Computed values

FeCo₂Zn (Fm3̄m)
functional: DFT (r2SCAN)
min. optical phonon freq. at Γ (imag. as negative): 212.2 1/cm

CaHg₂ (Imma)
functional: SG4
average volume per atom: 24 Å³ per atom

Ba₂AlNbO₆ (Fm3̄m), +1% uniaxial strain parallel to [111]
functional: M06-SX
calculated E_g: 5.0 eV

CsSnCl₂Br (Cm)
functional: hybrid DFT (HSE06)
remark: without LO-TO splitting
highest-frequency Γ mode without LO–TO splitting: 176 1/cm

Rb₂MgCdF₆ (Fm3̄m), under biaxial strain of +0.75% in the (001) plane
functional: DFT (PBEsol)
static k value: 8

GaBNP (Pmc21)
functional: vdW-DF2
calculated E_g: 0.5 eV

BaSrPt (I4mm), at the lattice parameters of BaSrCu
functional: DFT (r2SCAN)
remark: doubtful
Fermi-surface average of v_F: 2.942 10⁵ m/s

ScNi₂Si₂ (I4/mmm)
functional: DFT-LDA
DOS within ~0.2 eV of E_F: 0.691 states/eV per atom

BSe (R-3m), -0.8% biaxial strain in the (0001) plane
functional: r²SCAN+D3(BJ)
remark: doubtful: the cell may not be fully relaxed
c lattice constant: 21.15 Å
mass density: 4.692 g cm⁻³

Rh3Pt (Pm-3m)
functional: DFT (PBEsol)
average volume per atom: 14 Å³ per atom

Mg₂YSi₂ (P4/mmm), under biaxial strain of -0.8% in the (001) plane
functional: DFT (PBEsol)
average volume per atom: 19 Å³ per atom

Pb₃HgS₂Te₂ (P3m1)
functional: LAK
remark: doubtful: the gap is so narrow that the bands may be inverted
CBM effective mass: 0.17 mₑ

Ag₂InSn₃ (Fmm2)
functional: r²SCAN-L
average volume per atom: 24 Å³ per atom

AgInGeTe₄ (I4̄)
functional: MS-B86bl
E_f: -0.2 eV/atom

CuTi₂P₃ (P4̄m2)
functional: hybrid DFT (HSE06)
DOS within ~0.4 eV of E_F: 0.320 states/eV per atom

Au2TiAl (Fm-3m), on the lattice of Zr2TiAl
functional: DFT (PBEsol)
average nearest-neighbour interatomic distance: 2.922 Å
Au-site bond length averaged over the 8 nearest neighbours: 2.922 Å

GaAlS₂Se (Cm), -1.2% uniaxial strain parallel to [010]
functional: GW (G₀W₀@HSE06)
calculated E_g: 3.6 eV

CaSn₂Te₃ (P3̄m1)
functional: DFT (PBEsol)
compression modulus: 44 GPa

LiInO₂ (R3m)
functional: r²SCAN0
calculated E_g: 4.8 eV
expt.: LiInO2 (tetragonal, I41/amd): band gap 4.0 eV (powder, UV-vis diffuse reflectance)

Mn₂FeCo (Pmm2), 4 GPa
functional: hybrid DFT (HSE06)
average volume per atom: 10 Å³ per atom

MoAl4 (I4/m)
functional: SevenNet-0 (machine-learned potential)
remark: doubtful: it relaxed to a cell whose proportions differ from the given one's by over 8%
E_f: -0.3 eV/atom

TiCuAl2 (P4/mmm)
functional: PBEsol+DMFT
largest local d moment surviving at long times in the paramagnet: 0.158 μ_B
max. instantaneous d moment: 1.675 μ_B
effective mass enhancement: 1.144

CdPbSe₂ (Pmc2₁)
functional: DFT (PBEsol)
static k value: 13

F (R3̄m), 4.5 GPa
functional: BLYP+D3
calculated lowest direct band-gap energy E_dir: 1.371 eV

CuIn₂ (Fm3̄m)
functional: hybrid DFT (HSE06)
average volume per atom: 21 Å³ per atom

YRu₂GeP (I4mm)
functional: LAK
DOS within ~0.2 eV of E_F: 0.323 states/eV per atom

Hf2SnSe6 (R-3)
functional: HSE06+D3(BJ)
calculated lowest direct band-gap energy E_dir: 1.255 eV

HgSb2 (I4122)
functional: HSE12s
remark: without LO-TO splitting
highest-frequency Γ mode without LO–TO splitting: 182 1/cm

MgCu₂GeTe₃Se (Cm)
functional: PET-OMat-S (machine-learned potential)
E_f: -0.3 eV/atom

SrFe₂O₆ (P3̄1m), at the lattice parameters of SrRu₂O₆
functional: SevenNet-l3i5 (machine-learned potential)
remark: without LO-TO splitting
highest-frequency Γ mode without LO–TO splitting: 528 1/cm

LiCaSb (P4/nmm)
functional: DFT (PBEsol)
min. optical phonon freq. at Γ (imag. as negative): 78.52 1/cm

Fr₂AgBiBr₅Cl (I4mm)
functional: DFT (r2SCAN)
E_f: -1.4 eV/atom